HSE12 gives Ru<sub>7</sub>Co (Fm-3m, #225) (ε<sub>biax</sub> = +1.6% in the (001) plane, all other strains zero) a density of states within about 0.2 eV of the Fermi level of 0.755 states/eV per atom, an energy relative to the unstrained cell of 16.12 meV/atom and a mean in-plane stress, positive in tension of 11.97 GPa. optB88-vdW gives UPtAs2 (P4/nmm) a density of states within about 0.2 eV of the Fermi level of 1.275 states/eV per atom, a spin polarisation near the Fermi level of 70.15 % and a largest spin moment on one atom of 1.161 μB. GGA-PBEsol gives Co (Fm-3m) a density of states within about 0.2 eV of the Fermi level of 1.115 states/eV per atom, a mean Fermi velocity of 3.825 10⁵ m/s, a spin polarisation near the Fermi level of -73.81 %, a shear modulus (Hill average) of 120.4 GPa, a Young's modulus (Hill average) of 311.2 GPa and an elastic constant C11 of 344.6 GPa. In the lab, Co (Fm-3m) shows a Young's modulus of 199.7 GPa (β (fcc), 298 K) and a C11 of 225 GPa (298 K). In the lab, Co (P63/mmc) shows a shear modulus of 74.82 GPa (polycrystal, 298 K). GGA-PBEsol predicts that V<sub>2</sub>CoIn (Immm, #71) has a density of states within about 0.2 eV of the Fermi level of 1.054 states/eV per atom and a mean Fermi velocity of 2.241 10⁵ m/s. r2SCAN+rVV10 predicts that NiCu6 (C2/m) (+0.75% uniaxial strain along [010]) has a density of states within about 0.2 eV of the Fermi level of 0.411 states/eV per atom, an energy relative to the unstrained cell of 0.290 meV/atom and a uniaxial stress, positive in tension of 1.074 GPa. TASK gives CaTl<sub>2</sub>Po<sub>4</sub> (I4/mmm, #139) a density of states within about 0.2 eV of the Fermi level of 0.462 states/eV per atom. DFT-LDA gives TiAl<sub>2</sub> (Cmcm, #63) (lattice fixed to that of TiSi<sub>2</sub>) a density of states within about 0.2 eV of the Fermi level of 0.536 states/eV per atom. r2SCAN+SOC predicts that ZrHg2Sb (I-4m2) (-0.8% biaxial strain in the (001) plane) has a density of states within about 0.2 eV of the Fermi level of 0.487 states/eV per atom and a mean Fermi velocity of 4.544 10⁵ m/s. GGA-PBEsol gives Gd6CoTe2 (P-62m) (-1% uniaxial strain along [0001]) a density of states within about 0.2 eV of the Fermi level of 1.210 states/eV per atom, a spin polarisation near the Fermi level of -16.59 %, a largest spin moment on one atom of 6.928 μB, an energy relative to the unstrained cell of 0.628 meV/atom and a uniaxial stress, positive in tension of -0.825 GPa. HSE gives Mg<sub>2</sub>Y<sub>6</sub>N (Fm-3m, #225) a density of states within about 0.2 eV of the Fermi level of 0.542 states/eV per atom. SOGGA gives CoNiPt<sub>2</sub> (P-6m2, #187) (lattice fixed to that of CoNiCu<sub>2</sub>) a density of states within about 0.2 eV of the Fermi level of 1.036 states/eV per atom, a spin polarisation near the Fermi level of -59.12 % and a largest spin moment on one atom of 1.695 μB. rSCAN gives HfFeAl<sub>5</sub> (P4/mmm, #123) (ε<sub>biax</sub> = -3.6% in the (110) plane, all other strains zero) (remark: doubtful: the average over energy may be far from the value at the Fermi level itself, and can even change the other way) a density of states within about 0.2 eV of the Fermi level of 0.345 states/eV per atom. optB88-vdW gives MgHfYAg (P4mm, #99) (lattice fixed to that of MgHfZrAg) a density of states within about 0.2 eV of the Fermi level of 1.045 states/eV per atom and a mean Fermi velocity of 2.784 10⁵ m/s. GGA-PBEsol gives Zr<sub>3</sub>ZnIn<sub>2</sub> (P4/mmm, #123) a density of states within about 0.2 eV of the Fermi level of 0.723 states/eV per atom, a shear modulus (Hill average) of 51.19 GPa, a Young's modulus (Hill average) of 132.4 GPa, an elastic constant C11 of 159.4 GPa, an elastic constant C12 of 73.77 GPa and an elastic constant C13 of 85.49 GPa. HSE predicts that CaLaSe<sub>2</sub> (P4/mmm, #123) (+1.5% (001) biaxial strain) has a density of states within about 0.2 eV of the Fermi level of 0.264 states/eV per atom, a mean Fermi velocity of 8.639 10⁵ m/s, an energy relative to the unstrained cell of 6.122 meV/atom and a mean in-plane stress, positive in tension of 2.301 GPa. GGA-PBEsol gives TaNbNi<sub>3</sub> (P4mm, #99) a density of states within about 0.2 eV of the Fermi level of 0.593 states/eV per atom. optB88-vdW predicts that Pt3AgCu4 (Pmm2) has a density of states within about 0.2 eV of the Fermi level of 0.472 states/eV per atom. DFT-LDA predicts that Pt3TeS3Se2 (P3m1) (-3% biaxial strain in the (0001) plane) has a density of states within about 0.2 eV of the Fermi level of 0.163 states/eV per atom. r2SCAN+SOC gives L10 AuCu (P4/mmm, #123) a density of states within about 0.2 eV of the Fermi level of 0.302 states/eV per atom and a mean Fermi velocity of 10.84 10⁵ m/s. AM05 predicts that Si (Pm-3m, #221) (+0.75% (001) biaxial strain) has a density of states within about 0.2 eV of the Fermi level of 0.422 states/eV per atom and a mean Fermi velocity of 13.28 10⁵ m/s. HSE12 gives IrPdSi (P4/nmm, #129) a density of states within about 0.2 eV of the Fermi level of 0.434 states/eV per atom. TM gives Zn<sub>5</sub>Cu (P4/mmm, #123) (lattice fixed to that of Ag<sub>5</sub>Cu) (remark: doubtful: the cell isn't fully relaxed) a density of states within about 0.2 eV of the Fermi level of 0.359 states/eV per atom. rev-vdW-DF2 predicts that VClBr3 (Pmn21) (at 1.5 GPa) has a density of states within about 0.2 eV of the Fermi level of 0.891 states/eV per atom, a spin polarisation near the Fermi level of 100 % and a largest spin moment on one atom of 1.005 μB. r²SCAN predicts that Ti<sub>3</sub>Nb<sub>2</sub>Ru<sub>3</sub> (Cmmm, #65) has a density of states within about 0.2 eV of the Fermi level of 0.704 states/eV per atom.